Computed values

Compound & Space group & Case & observed & Functional & Average volume per atom [Å3/atom] \\
\hline
TaV2TiO8 & #6 & - & - & MACE-MPA-0 (machine-learned potential) & 11.1 \\
InGaZnO4 & R3m & - & - & r²SCAN & 11.6 \\
CoFeLa2Si2 & #115 & -1% biaxial strain parallel to (100) & - & PBE & 19.7 \\
tetragonal yttrium dicarbide & - & +3% biaxial strain parallel to (100) & unstrained YC2 (I4/mmm): volume 13.95 Å³/atom (diffraction) & PBE & 14.6 \\
Ni2CoB3 & #63 & - & - & PET-OMat-S (machine-learned potential) & 7.9 \\
Si2As3PO14 & #1 & -2% biaxial strain parallel to (001) & - & PET-OMAD-S (machine-learned potential) & 10.2 \\
rock-salt potassium fluoride & - & at 12 gigapascals & KF (Fm-3m) at ambient pressure: volume 19.11 Å³/atom (diffraction) & optB88-vdW & 15.4 \\
W2ZnMgO8 & #3 & - & - & PBE & 11.4 \\
Bi2SnNiO8 & #12 & - & - & LDA & 12.8 \\
SnPb2Se2Te & #107 & - & - & PBE & 31.6 \\
In4PN3 & #215 & - & - & MACE-MPA-0 (machine-learned potential) & 18.0 \\
SnGe6C & P3m1 & - & - & PBEsol & 21.1 \\
B6AlSb7 & R3 & - & - & PBE & 19.8 \\
elpasolite Cs2NaYF6 & Fm-3m & - & - & PET-MAD-S 1.6 (machine-learned potential) & 18.3 \\
Pb2Se2VO8Cl & #4 & at 4 gigapascals & Pb2Se2VO8Cl (P21) at ambient pressure: volume 15.75 Å³/atom (293 K, diffraction) & r²SCAN & 14.8 \\
LuYO3 & #155 & -1% biaxial strain parallel to (11-20) & - & PBE & 14.2 \\